Computed values

DFT (PBEsol) gives GeSSe in C2 (C2 order) a volume of 25.2 Å^3/atom.
DFT (PBE) predicts that LiNiO2 in P4/mmm has a volume of 8.1 Å^3/atom.
PBE+D3(BJ) gives SnPtS<sub>2</sub>Se<sub>2</sub> in P3m1 a volume of 21.9 Å^3/atom.
PET-MAD-S 1.6 (machine-learned potential) predicts that NaLiB<sub>2</sub>O<sub>4</sub> in I-4 (under 4.5 GPa) has a volume of 7.6 Å^3/atom.
optB88-vdW predicts that WMoSe4 in P-6m2 has a volume of 21.4 Å^3/atom.
DFT (PBE) predicts that ZrTiV<sub>2</sub>Co<sub>4</sub>Si<sub>4</sub> in Pm (+1% isotropic strain within the (001) plane) has a volume of 13.2 Å^3/atom.
In experiments on Sn (I41/amd), the volume is 27.05 Å³/atom (diffraction). r2SCAN meta-GGA gives bcc Sn in Im-3m a volume of 26.9 Å^3/atom.
CHGNet 0.3.0 (machine-learned potential) predicts that HfMoO<sub>5</sub> in I4mm has a volume of 19.4 Å^3/atom.
Experiment gives BaSnS2 (P21/c) a volume of 28.57 Å³/atom (diffraction). DFT (PBEsol) gives BaSnS<sub>2</sub> in P2<sub>1</sub>/c a volume of 28.1 Å^3/atom.
DFT (PBEsol) gives TaNbC<sub>2</sub> in R-3m (uniaxial strain ∥ [1-100]: -2.25%) a volume of 10.9 Å^3/atom.
optB88-vdW gives TaSnSe<sub>4</sub> in P-3m1 (+1.5% isotropic strain within the (0001) plane) a volume of 25.6 Å^3/atom.
DFT (PBE) predicts that NaLiTa<sub>2</sub>O<sub>6</sub> in Amm2 has a volume of 12.6 Å^3/atom.
DFT (PBE) gives In<sub>2</sub>GaSbAs<sub>2</sub> in P3m1 a volume of 29.8 Å^3/atom.
r2SCAN meta-GGA gives Tl<sub>2</sub>Te<sub>5</sub> in I4/m a volume of 36.8 Å^3/atom.
DFT (PBEsol) predicts that Ni3Cd3AlAs in Pmm2 has a volume of 15.3 Å^3/atom.
DFT (PBEsol) predicts that GaAl<sub>6</sub>N<sub>7</sub> in R3m (+3% isotropic strain within the (0001) plane) has a volume of 11.1 Å^3/atom.
PET-OMat-S (machine-learned potential) predicts that Cs<sub>4</sub>RhCuC<sub>4</sub> in P-3m1 has a volume of 29.3 Å^3/atom.
DFT (PBEsol) gives PbGeC<sub>2</sub> in P-4m2 (uniaxial strain ∥ [110]: +1%) a volume of 14.9 Å^3/atom.
Experiment gives unstrained SiC (F-43m) a volume of 10.35 Å³/atom (diffraction). MACE-MPA-0 (machine-learned potential) gives beta-carborundum (uniaxial strain ∥ [001]: -1.2%) a volume of 10.5 Å^3/atom.
In experiments on Mg2Sn (Fm-3m), the volume is 25.80 Å³/atom (diffraction). PBE+D3 predicts that antifluorite dimagnesium stannide has a volume of 25.4 Å^3/atom.
DFT-LDA gives Hg<sub>4</sub>SSe<sub>2</sub>Te in P3m1 a volume of 28.8 Å^3/atom.
Measurements on unstrained Mo2SbS2 (P21/m) find a volume of 18.68 Å³/atom (diffraction). CHGNet 0.3.0 (machine-learned potential) predicts that Mo<sub>2</sub>SbS<sub>2</sub> in P2<sub>1</sub>/m (-3% isotropic strain within the (001) plane) has a volume of 19.1 Å^3/atom.
DFT (PBEsol) gives SrBiNO<sub>2</sub> in I4/mcm a volume of 14.8 Å^3/atom.
Measurements on BaTiO3 (R3m) find a volume of 12.84 Å³/atom (diffraction). rigid-ion Morse (force field) gives rhombohedral BaTiO3 in R3m (remark: doubtful) a volume of 12.8 Å^3/atom.
MACE-MPA-0 (machine-learned potential) predicts that Ce3TiO8 in P4/mmm has a volume of 12.6 Å^3/atom.
SevenNet-l3i5 (machine-learned potential) predicts that Sr<sub>3</sub>AlNbO<sub>7</sub> in I4mm has a volume of 13.7 Å^3/atom.
SevenNet-0 (machine-learned potential) gives MnFeCo6 in P4/mmm (-0.8% biaxial strain in the (110) plane) a volume of 10.8 Å^3/atom.
PET-OMat-S (machine-learned potential) gives RuNiAl2 in P4/mmm (-1.5% biaxial strain in the (001) plane) a volume of 12.6 Å^3/atom.
PET-OMAD-S (machine-learned potential) predicts that WSn<sub>3</sub>O<sub>8</sub> in Pmmm (-0.5% isotropic strain within the (100) plane) has a volume of 12.0 Å^3/atom.
PET-OMAD-S (machine-learned potential) gives Sn<sub>2</sub>GeSeTe<sub>2</sub> in P-3m1 (-0.8% isotropic strain within the (0001) plane) a volume of 27.4 Å^3/atom.
MACE-MPA-0 (machine-learned potential) predicts that Hf<sub>2</sub>Ti<sub>3</sub>N<sub>5</sub> in I4/mmm has a volume of 10.6 Å^3/atom.
MACE-MPA-0 (machine-learned potential) predicts that WTeO<sub>6</sub> in P4/mmm has a volume of 14.2 Å^3/atom.